Simulation summary

With G₀W₀@r²SCAN, we obtain for SnAg2Te2S in Cmc21 a complexity factor of the electrons by G0W0 of 1.1, an electron mass by G0W0, in the lightest direction of 0.07 mₑ, an electron mass by G0W0, in the heaviest direction of 0.22 mₑ, an assured complexity factor of the electrons by G0W0 of 1.1 and an assured density-of-states mass of the electrons by G0W0 of 0.12 mₑ. With r²SCAN+rVV10, we obtain for rhombohedral GeTe a mean linear thermal expansion at 300 K in the full quasi-harmonic approximation by r2SCAN of 15.5 10⁻⁶/K, a share of the positive part of the expansion at 300 K that modes with a negative Grüneisen parameter cancel, by r2SCAN of 3 %, a lowest thermal expansion in any direction at 300 K by r2SCAN of 8.1 10⁻⁶/K and a highest thermal expansion in any direction at 300 K by r2SCAN of 17.2 10⁻⁶/K. In the lab, GeTe (R3m) shows a linear thermal expansion coefficient of 23 10⁻⁶/K (298 K). With r2SCAN meta-GGA, we obtain for CoMn3Si4 in R3 a formation energy of -0.33 eV/atom. With HSE06 hybrid DFT, we obtain for MgHg4Te5 in I-4 a computed band gap of 0.57 eV. Calculations on BeAg2SiSe4 in I-4 (temperature: 300) with Boltzmann equation in PBEsol yield a mean lattice thermal conductivity at 300 K by the Boltzmann equation in PBEsol of 0.87 W/(m K), a lattice thermal conductivity in its worst direction at 300 K by the Boltzmann equation in PBEsol of 0.72 W/(m K), a ratio of the best direction's lattice thermal conductivity to the worst's at 300 K by the Boltzmann equation in PBEsol of 1.31, a mean width of the phonons, as a share of their frequency, at 300 K by the Boltzmann equation in PBEsol of 4.26 % and a share of the lattice thermal conductivity that is tunnelling between modes at 300 K by the Boltzmann equation in PBEsol of 15.42 %. Calculations on Al2TaTi3C2 in P3m1 with r2SCAN meta-GGA yield a ratio of the second-greatest to the greatest of the three principal plasma energies of 1, a share of sunlight that a flat surface absorbs of 49 %, a transmittance of daylight through a film 10 nm thick of 31 %, a plasmonic quality −ε1/ε2 at 633 nm of 0.00, a reflectance at 633 nm of 44 % and a contrast of the reflectance between polarisations at 633 nm of 3 points. Calculations on NiTbGe in Pnma with r2SCAN meta-GGA yield a formation energy of -0.84 eV/atom. With r2SCAN meta-GGA, we obtain for Ti2MnMgO6 in R3 a volume of 10.5 Å³/atom. Calculations on MnTi2B2 in P4/mbm with r2SCAN meta-GGA yield a density of 5.54 g/cm³, an energy above competing phases of -21 meV/atom, a cohesive energy of 5.74 eV/atom and a states at Fermi level of 0.26 per eV per atom. With r²SCANh, we obtain for Bi2La4O9 in P1 a computed band gap of 3.52 eV. With r2SCAN meta-GGA, we obtain for In2Ca4N in I41/amd a volume of 24.9 Å³/atom. With r2SCAN meta-GGA, we obtain for the (130) surface of BaLu2O4 in Cmcm an ionization potential of 4.08 eV. With r2SCAN meta-GGA, we obtain for RhMn8 (101) in I4/mmm a surface energy of 1.87 J/m2. Calculations on stannite ZnCu2GeS4 in I-42m with HSE06 hybrid DFT yield a lattice thermal conductivity in its best direction at 300 K by the Boltzmann equation in HSE06 of 8.34 W/(m K). With r2SCAN meta-GGA, we obtain for Cu3Se2S in Cmcm a density of 5.69 g/cm³, an energy above competing phases of -6 meV/atom, a cohesive energy of 3.52 eV/atom and a states at Fermi level of 0.32 per eV per atom. Calculations on Er6LiS8 in Fm-3m with r2SCAN meta-GGA yield a phonon-limited resistivity at 300 K along the best direction in r2SCAN of 21.92 μΩ cm. With r2SCAN meta-GGA, we obtain for Ga4CoSr (101) in Pmma (spin-restricted) a surface energy of 1.13 J/m2. With r2SCAN meta-GGA, we obtain for Cd3Nd4 in R-3 a volume of 29.3 Å³/atom. With r²SCAN+U, with HSE06's ε∞, we obtain for Mo3Ba2O10 in C2/m a static dielectric constant of 40.6. Calculations on MgInBr3 in Pnma with HSE06+D3 yield a volume of 27.3 Å³/atom. As measured, it has a volume of 28.69 Å³/atom (diffraction). With perturbation theory (r²SCAN), we obtain for defect chalcopyrite In2CdTe4 an electronic permittivity, as AMSET was given it of 8.5. With PBEsol, on the structure from r²SCAN+U, we obtain for Ca4MnO5 in I4/m an electronic permittivity in PBEsol of 4.36. With r²SCAN0, we obtain for Sr(IO3)2·H2O in P21/c (remark: without LO-TO splitting) a highest zone-center phonon of 3787 cm-1. Calculations on Ga2InN3 (100) in Cmc21 with r2SCAN meta-GGA yield a surface energy of 1.75 J/m2. With HSE06 hybrid DFT, we obtain for BeCu2SiTe4 in I-4 a computed band gap of 1.36 eV. Calculations on calcite-type GaBO3 in R-3c with HSE06 hybrid DFT yield a lattice thermal conductivity in its best direction at 300 K by the Boltzmann equation in HSE06 of 15.89 W/(m K). Calculations on Al2Sr2O5 in Pbca (gap: HSE06, wavelength: 589, thickness: 500) with r2SCAN meta-GGA yield a computed Kane energy of the transition across the least direct gap of 0.15 eV. Calculations on Zr2HfGe2 in P4/mbm with isotropic Eliashberg theory in r²SCAN yield a superconducting temperature by isotropic Eliashberg theory in r2SCAN of 0.5 K. With r2SCAN meta-GGA, we obtain for VNb2C2 in C2/m a computed band gap of 0.00 eV. With r2SCAN meta-GGA, we obtain for VGe2 in P6222 a bulk modulus of 145 GPa. With r²SCAN+rVV10 with the gap of HSE06, with independent particles, we obtain for zinc-blende BePo a film's extinction coefficient k at 365 nm of 0.41 and a film's refractive index n at 365 nm of 3.94. Calculations on LuAsO4 in I41/amd with HSE06 hybrid DFT yield a computed least direct gap of 6.03 eV, a computed band gap with spin-orbit coupling of 6.03 eV, a density of 6.86 g/cm³ and an energy above competing phases of -185 meV/atom.